| formula | symmetry | system | functional | remark | result | measured |
|---|---|---|---|---|---|---|
| NbN | Fm-3m, no. 225 | keeping the ZrN lattice | vdW-DF-cx | - | electronic density of states near the Fermi level (within about 0.2 eV) 0.547 states/eV per atom; mean carrier speed at the Fermi energy 7.403 10⁵ m/s; modulus of rigidity (Hill average) 96.60 GPa; E_VRH 248.9 GPa; C11 410.6 GPa; C12 88.68 GPa | unstrained NbN (Fm-3m): shear modulus 165 GPa (Voigt average of elastic constants measured by neutron scattering), C11 608 GPa (295 K, neutron scattering), C12 134 GPa (295 K, neutron scattering); unstrained NbN (cubic, Fm-3m): Young's modulus 360 GPa (298 K) |
| TiMoAl4 | Amm2 | - | PET-OMat-S (machine-learned potential) | - | modulus of rigidity (Hill average) 58.56 GPa; E_VRH 150.8 GPa | - |
| KNaSbNbO6 | F-43m, no. 216 | -1.5% isotropic strain within the (110) plane | DFT-PBE | - | crystal density 4.967 g/cm3; average distance from each atom to its closest neighbor 2.136 Å; shortest O–X distance (X in the first shell) 1.960 Å; first-shell O bond distance (max.) 1.995 Å; perpendicular strain ε⊥ along the (110) normal 0.982 % | - |
| ferroelectric LiNbO3 | R3c | - | DFT (LDA) | - | V/N 10 Å³/atom | volume 10.61 Å³/atom (293 K, diffraction) |
| L12 Ni3Ge | - | - | DFT-PBEsol | - | formation enthalpy -0.3 eV/atom | formation enthalpy -117 kJ/mol |
| NbMoN2 | R-3m, no. 166 | - | DFT-PBEsol | - | electronic density of states near the Fermi level (within about 0.2 eV) 0.642 states/eV per atom; mean carrier speed at the Fermi energy 5.544 10⁵ m/s | - |
| Co6Pd | C2/m, no. 12 | - | r2SCAN+rVV10 | - | electronic density of states near the Fermi level (within about 0.2 eV) 0.818 states/eV per atom; spin polarization ratio near the Fermi energy -67.75 %; maximum spin magnetic moment on a single atom 1.954 Bohr magnetons | - |
| Sr2TiSnO6 | I4/m, no. 87 | - | DFT-PBEsol | doubtful | hole effective mass (harmonic mean over directions) 1.769 m₀ | - |
| ScSb3Se2Te4 | - | free-standing 2D crystal, uniaxial strain εyy = +2.4%, y in-plane and ⊥ shortest lattice vector | DFT-PBE | - | in-plane transverse strain -0.356 % | - |
| PdNi2 | C2/c, no. 15 | -1.6% isotropic strain within the (010) plane | PET-OMat-S (machine-learned potential) | - | V/N 12 Å³/atom | - |
| GeSi2O6 | C2, no. 5 | -1% isotropic strain within the (001) plane | PET-MAD-S 1.6 (machine-learned potential) | - | energy relative to the unstrained structure 0.695 meV atom⁻¹; average in-plane stress (tensile positive) -0.863 GPa | - |
| Ga8Te3Se3S2 | P3m1, no. 156 | - | PBE+D3(BJ) | doubtful: the gap is so narrow that the bands may be inverted | hole effective mass (harmonic mean over directions) 0.263 m₀ | - |
| B2 AlPd | Pm-3m | +0.8% uniaxial strain along [110] | DFT (r2SCAN) | - | electronic density of states near the Fermi level (within about 0.2 eV) 0.298 states/eV per atom | - |
| rock-salt PbSe | Fm-3m | - | DFT (LDA) | - | modulus of rigidity (Hill average) 33.02 GPa; E_VRH 83.47 GPa; C11 152.3 GPa; C12 12.20 GPa; C44 18.89 GPa | shear modulus 25.4 GPa, Young's modulus 65.2 GPa (300 K, ultrasonic pulse-echo), C11 117.8 GPa (cubic, single crystal, 298 K), C12 19 GPa (cubic), C44 15.91 GPa (298 K) |
| TaNbC | P3m1, no. 156 | - | MACE-MPA-0 (machine-learned potential) | - | formation enthalpy -0.6 eV/atom | - |
| Ni6MoSi6 | P6/mmm, no. 191 | - | PET-OMat-S (machine-learned potential) | without LO-TO splitting | top zone-centre optical mode 469 cm⁻¹ | - |
| CuGaW2O8 | P2, no. 3 | shear strain of +1.5% between the [001] and [010] directions | DFT-PBEsol | - | theoretical direct gap Eg,dir 0.593 eV | - |
| RuRh | Pm-3m, no. 221 | - | DFT-PBE | - | V/N 14 Å³/atom | - |
| Cs2AgCrCl6 | P-3m1 | +2% uniaxial strain along [11-20] | DFT (r2SCAN) | - | magnetic moment 0.3 μB/atom | - |
| Ag2PbAsI | P3m1, no. 156 | - | DFT-PBE | - | Debye temperature ΘD from the average sound velocity 137.1 K | - |
| Sr3MgNb2O9 | P-3m1, no. 164 | +0.5% [11-20] uniaxial strain | RPBE | - | electron band mass 0.70 m₀ | - |
| Ca3ZnO4 | R-3m, no. 166 | - | DFT-PBE | - | polycrystalline longitudinal elastic wave velocity vl 6.497 km/s; isotropic aggregate VS 3.123 km/s; Debye temperature ΘD from the average sound velocity 443.9 K | - |
| VTa2NbS8 | Pmmm, no. 47 | -2% isotropic strain within the (001) plane | DFT-PBEsol | - | V/N 19 Å³/atom | - |
| SiC | Amm2, no. 38 | +1% isotropic strain within the (001) plane | PET-OMAD-S (machine-learned potential) | without LO-TO splitting | top zone-centre optical mode 835 cm⁻¹ | unstrained SiC (3-layer polytype, F-43m): highest zone-centre phonon 795 cm⁻¹ (Raman) |